Task: estimate the r²SCAN result for orthorhombic Ag2AlF5 (Immm).
Answer: V/N 12.9 Å^3/atom

Task: estimate the SevenNet-0 (machine-learned potential) result for orthorhombic SrPdSe2 (Cmcm).
Answer: V/N 26.2 Å^3/atom

Q: What does r²SCAN+D3(BJ) give for monoclinic In2Sb2TeS5 (Cm)?
A: The V/N is 25.1 Å^3/atom.

Q: What does r²SCAN give for trigonal TlHgInBr6 (P312)?
A: The V/N is 35.3 Å^3/atom.

Q: What does PET-OMAD-S (machine-learned potential) give for orthorhombic Pt8ZnIn5Ga2 (Amm2)?
A: The V/N is 16.4 Å^3/atom.

Q: What does r²SCAN give for orthorhombic Hf5VAg4 (Cmmm)?
A: The V/N is 19.3 Å^3/atom.

Task: estimate the HSE result for orthorhombic Co6Zn2CdSi3 (Cmmm).
Answer: V/N 11.4 Å^3/atom

Task: estimate the r²SCAN+D3(BJ) result for triclinic HfTi5Te18 (P1).
Answer: V/N 27.4 Å^3/atom

Task: estimate the r²SCAN+rVV10 result for orthorhombic Hf2Ni3 (Cmce).
Answer: V/N 14.7 Å^3/atom

Q: What does GGA-PBEsol give for Co2NiGa3 (P4/mmm)?
A: The V/N is 11.6 Å^3/atom.

Task: estimate the GGA-PBEsol result for rhombohedral PdPbF6 (R-3m).
Answer: V/N 13.3 Å^3/atom

Task: estimate the r²SCAN result for BaGa2Te4 (Cccm).
Answer: V/N 36.1 Å^3/atom

Q: What does DFT-LDA give for monoclinic Mo4Se2STe5 (Cm)?
A: The V/N is 22.1 Å^3/atom.

Q: What does r²SCAN give for monoclinic SrAgAuSnSe4 (C2)?
A: The V/N is 28.1 Å^3/atom.

Task: estimate the r²SCAN+D3(BJ) result for tetragonal ordered V2Se0.75S0.25 (I4mm).
Answer: V/N 15.2 Å^3/atom

Q: What does MACE-MPA-0 (machine-learned potential) give for α-silver aluminum oxide?
A: The V/N is 11.5 Å^3/atom.
Experimentally, AgAlO2 (P63/mmc) has a volume of 11.09 Å³/atom (diffraction).

Task: estimate the WC result for Zn5Pb3Si4 (P-43m).
Answer: V/N 21.4 Å^3/atom

Q: What does GGA-PBEsol give for tetragonal TiTaSi (P4/nmm)?
A: The V/N is 15.3 Å^3/atom.

Task: estimate the rev-vdW-DF2 result for monoclinic GaGeS (C2/m).
Answer: V/N 22.7 Å^3/atom

Task: estimate the r²SCAN result for InNiO3 (R3c).
Answer: V/N 10.5 Å^3/atom

Task: estimate the GGA-PBEsol result for tetragonal Zr4CuGa (I422).
Answer: V/N 19.0 Å^3/atom

Q: What does PET-OMAD-S (machine-learned potential) give for monoclinic BaGaSnSb3 (P21/m) (remark: doubtful: it relaxed to a cell whose proportions differ from the given one's by over 8%)?
A: The V/N is 31.0 Å^3/atom.

Task: estimate the r²SCAN result for monoclinic PtPdV6Si2Ge2 (Pm).
Answer: V/N 13.7 Å^3/atom

Q: What does PET-OMat-S (machine-learned potential) give for orthorhombic Ca2SnS4 (Pbam)?
A: The V/N is 23.3 Å^3/atom.